formula; space group; system; experiment; theory; remark; result
Cu3NbSe4; I-42m; -; -; r2SCAN+rVV10; -; static relative permittivity 18.5
Rh2Si2Th; I4/mmm; -; -; r2SCAN; -; "density ρ 9.62 g cm⁻³; energy relative to competing phases -62 meV atom⁻¹; cohesive energy of the solid 6.37 eV/atom; total density of states (TDOS) at E_F 0.54 per eV per atom"
C2Gd2Mo2N; C2/m; -; -; LDA; -; "inverse absorption coefficient α⁻¹ at 30.4 nm from time-dependent density functional theory 12.5 nm; inverse absorption coefficient α⁻¹ at 58.4 nm from time-dependent density functional theory 10.1 nm; reflectivity at 30.4 nm (TDDFT) 1.57 %; reflectivity at 58.4 nm (TDDFT) 6.6 %"
Ca2HgMg2; I4/mmm; -; -; r2SCAN; -; mean atomic volume 27.5 Å³/atom
Au3Cs2KSb2; R-3m; temperature: 600, bands: hse06, doping: 20; -; Boltzmann transport at a constant relaxation time (r2SCAN's bands fitted to HSE06's, with spin-orbit coupling); -; "constant-relaxation-time thermoelectric power for 10²⁰ electrons/cm³ at 600 K -171 μV K⁻¹; conductivity effective mass at an electron concentration of 10²⁰ cm⁻³ and 600 K 0.73 m_0; complexity factor (n-type, 10²⁰ carriers/cm³, 600 K) 1.2; (S²σ)_max for electron doping (CRTA, τ = 10 fs, T = 600 K) 26.7 μW/(cm K²); peak thermoelectric power factor (PF) for electrons along the most favorable axis at 600 K with a constant relaxation time of 10 fs 46.8 μW/(cm K²); n-type PF_best/PF_worst at 600 K and the optimal doping for the best axis 2.5"
CaSiZn; P6_3/mmc; -; -; r2SCAN; -; spin polarization of the current (negative for minority spin) 0.0 %
CLi2N2; I4/mmm; -; highest zone-centre phonon 2035 cm⁻¹ (powder, diffuse-reflectance FTIR); r2SCAN; without LO-TO splitting; highest Γ-point phonon frequency 2057 1/cm
CsSn2; P-3m1; -; -; PBEsol; -; "density ρ 5.07 g cm⁻³; total density of states (TDOS) at E_F 0.47 per eV per atom"
orthorhombic CaGe2O5; -; -; -; r2SCAN; -; calculated band-gap energy 3.78 eV
RhPt4SnP; P4/mmm; -; -; linear response in PBEsol; -; λ_e-ph 0.13
ClF5H4; Cm; -; -; r2SCAN+D4; -; mean atomic volume 16.0 Å³/atom
GeMg3; Fm-3m; -; -; r2SCAN; -; "width of the spectral range with hyperbolic behavior 0.00 eV; CIELAB chroma C*_ab 5; perceptual lightness L* 88; CIELAB red–green component 0.00; b* component in CIE L*a*b* color space -5; minimum plasma energy over polarizations 7.26 eV"